Crystal & Space group & System & Theory & Remark & Result & lab value \\
\hline
monoclinic CoCs₂SeSF & Cm & +2% strain along the [112̄0] axis, no transverse cell relaxation & r2SCAN & - & theoretical band gap E_g 1.1 eV & - \\
tetragonal AlCo₃Mo₂ & P4/mmm & - & PET-OMat-S (machine-learned potential) & without LO-TO splitting & highest optical phonon frequency at Γ 349 cm^-1 & - \\
Co3Sn2 & P4/mmm & on the lattice of Co3Ga2 & PBEsol & - & maximum local spin moment 1.372 μ_B & - \\
tetragonal Co₂Rh₂Y₄BC & I4/mmm & under uniaxial strain of -1.5% in the [001] direction & PBEsol & - & net magnetization 0.0 μB per atom & - \\
tetragonal Ta₆W & I4/mmm & - & r2SCAN+rVV10 & - & density of states within about 0.2 eV of the Fermi energy 1.127 states/eV per atom & - \\
rhombohedral Cd₂SSe & R3̄m & applied [11̄00]–[112̄0] shear of +4.5% & HSE06 & - & theoretical band gap E_g 0.5 eV & - \\
KLiTlP & R3m & - & PBEsol & - & calculated density 4.492 g cm⁻³; mean NN distance 2.799 Å; lattice parameter along the a axis 4.241 Å; unit-cell edge length c 20.04 Å; average distance from the P site to its 3 nearest neighbors 2.449 Å & - \\
urea phase IV (CH₄N₂O) & - & P = 1 GPa & PET-MAD-S 1.6+D3(BJ) (machine-learned potential) & without LO-TO splitting & highest optical phonon frequency at Γ 3605 cm^-1 & - \\
tetragonal SnZnAu₂La & P4/nmm & - & PBEsol & doubtful & density of states within about 0.2 eV of the Fermi energy 0.299 states/eV per atom & - \\
triclinic AlIn₃P₂As₂ & P1 & constrained to the In₃AlP₂Sb₂ lattice & HSE06 & - & theoretical direct gap E_g,dir 0.700 eV & - \\
hexagonal La2O3 & P-3m1 & -1% biaxial strain in the (11-20) plane & PBEsol & - & lattice parameter along the a axis 3.885 Å; unit-cell edge length c 5.976 Å; calculated density 6.856 g cm⁻³; mean NN distance 2.407 Å; d_min(O–first shell) 2.345 Å; largest O–ligand distance in the first coordination shell 2.702 Å & unstrained La2O3 (P-3m1): a = 3.93, c = 6.12 Å (powder X-ray diffraction), density 6.51 g/cm³ (theoretical full density) \\
orthorhombic Ni₂Sc₇Te₂ & Imm2 & - & MGGAC & - & density of states within about 0.4 eV of the Fermi energy 0.751 states/eV per atom & - \\